Simulation summary

[PBE0] praseodymium aluminate (PrAlO3) in R-3c (remark: of the electrons alone, at long wavelengths): index of refraction = 2.02, linear birefringence = 0.0208
[DFT (PBEsol)] Ba2ZnSi2O7 in C2/c (remark: of the electrons alone, at long wavelengths): index of refraction = 1.80, linear birefringence = 0.0280
[r2SCANh] BiTeI in P3m1 (remark: of the electrons alone, at long wavelengths): index of refraction = 3.03, linear birefringence = 0.884
[HSE06+D3] nickel tungstate (NiWO4) in P2/c (remark: D3 may have made this false; of the electrons alone, at long wavelengths): index of refraction = 2.22, linear birefringence = 0.119
[r2SCAN+rVV10 with independent particles and r2SCAN+rVV10's gap, at 589 nm] 2H-tin disulfide, geometry optimized at the r²SCAN+rVV10 level: index of refraction = 3.09, linear birefringence = 0.0395; vs expt.: refractive index = 2.72 (CdI2 type, single crystal, at 2100 nm, in the basal plane, 300 K, reflectivity), size of the birefringence = 0.69 (CdI2 type, single crystal, at 690 nm)
[revPBE] monoclinic samarium phosphate (remark: of the electrons alone, at long wavelengths): index of refraction = 1.86, linear birefringence = 0.0865
[DFT (PBEsol)] wolframite-type magnesium molybdate (remark: of the electrons alone, at long wavelengths): index of refraction = 2.21, linear birefringence = 0.278; vs expt.: MgMoO4 (C2/m): refractive index = 1.82 (powder, at 589 nm, least principal value, grain immersion in white light)
[PBE+D3] Nd2Ti2O7 in P21 (remark: of the electrons alone, at long wavelengths): index of refraction = 2.35, linear birefringence = 0.118